DFT results

[DFT (PBE)] Ca₂LiGe (space group F-43m) (remark: without LO-TO splitting): top optical phonon = 264 cm⁻¹
[DFT (PBEsol)] antifluorite K₂Se, biaxial ε∥ = +3%, (001) plane: volume = 38.3 Å³ per atom [experiment: unstrained K2Se (Fm-3m): volume 37.69 Å³/atom (diffraction)]
[DFT (r2SCAN)] anhydrite (CaSO₄), +0.8% axial strain in the [100] direction: longest distance from S to its first shell of neighbours = 1.476 Å, mean transverse strain = -0.106 %
[DFT (PBE)] InGaAl₈As₁₀ (space group Cm): volume = 24.1 Å³ per atom
[MACE-MPA-0 (machine-learned potential)] TiGeSi₂N₄O₂ (space group P1): energy of formation = -1.45 eV per atom
[DFT (LDA)] TlSe-type TlInTe₂, biaxial ε∥ = +2%, (110) plane: energy relative to the unstrained cell = 4.465 meV/atom, mean in-plane stress, positive in tension = 1.178 GPa
[MACE-MPA-0 (machine-learned potential)] MnFe₅Se₆ (space group P-3m1), biaxial ε∥ = +1.2%, (0001) plane: energy relative to the unstrained cell = 1.634 meV/atom, mean in-plane stress, positive in tension = 1.279 GPa
[DFT (LDA)] Zn₄SSeTe₂ (space group P3m1): volume = 24.2 Å³ per atom
[GFN1-xTB (tight binding)] SnGeSi₆ (space group Pm): volume = 23.2 Å³ per atom
[DFT (PBE)] Mg₂STe (space group P3m1), biaxial ε∥ = -1.2%, (11-20) plane: lowest optical phonon at the zone centre (negative if imaginary) = 61.99 cm⁻¹
[HSE06@PBE] AlB₃N₄ (space group C2/m): calculated smallest direct gap = 4.478 eV
[DFT (LDA)] Hf2SSe3 (space group P-3m1), P-3m1 order with 12% unlike pairs (remark: doubtful: the gap is so narrow that the bands may be crossed or inverted): calculated band gap = 0.13 eV [experiment: Hf2SSe3 (alloy, P-3m1): band gap 1.35 eV (300 K, optical absorption edge)]
[DFT (PBEsol)] In₂GaPAs₂ (space group P-4m2): volume = 25.3 Å³ per atom
[DFT (LDA)] TaPBr (space group P-6m2): energy of formation = -0.50 eV per atom
[DFT (PBE)] LuMnNi₄In₂ (space group R-3m), biaxial ε∥ = +0.8%, (0001) plane: strain normal to the (0001) plane = -0.646 %
[DFT (PBE)] KScHf₂O₆ (space group C2/m) (remark: doubtful): hole mass (harmonic mean over directions) = 2.697 m_e
[DFT (PBE)] Cd₂SbCl (space group P3m1): energy of formation = -0.34 eV per atom
[SevenNet-l3i5 (machine-learned potential)] La₆ZnGeC₂ (space group P4/mmm): energy of formation = -0.28 eV per atom
[DFT (LDA)] InAlZnO₄ (space group R3m): volume = 11.0 Å³ per atom
[PET-MAD-S 1.6 (machine-learned potential)] WP (space group I4₁md): shear modulus (Hill average) = 112.4 GPa, Young's modulus (Hill average) = 293.7 GPa, elastic constant C11 = 412.4 GPa, elastic constant C12 = 209.2 GPa, elastic constant C13 = 179.7 GPa, elastic constant C33 = 337.9 GPa
[DFT (PBEsol)] Fe₃Co₂Mn (space group P-3m1), biaxial ε∥ = +0.5%, (0001) plane: net moment = 2.08 μB per atom
[MACE-MPA-0 (machine-learned potential)] PtGeAs (space group F-43m): volume = 19.0 Å³ per atom
[DFT (PBE)] W₂TiVO₈ (space group Pmmm), sheared by +5.4% between the [010] and [001] axes: density of states within about 0.4 eV of the Fermi level = 0.647 states/eV per atom, energy relative to the unstrained cell = 7.612 meV/atom
[DFT (PBE)] CaMnIrP₂ (space group I-4m2), lattice fixed to that of CaMnCoP₂: calculated band gap = 0.00 eV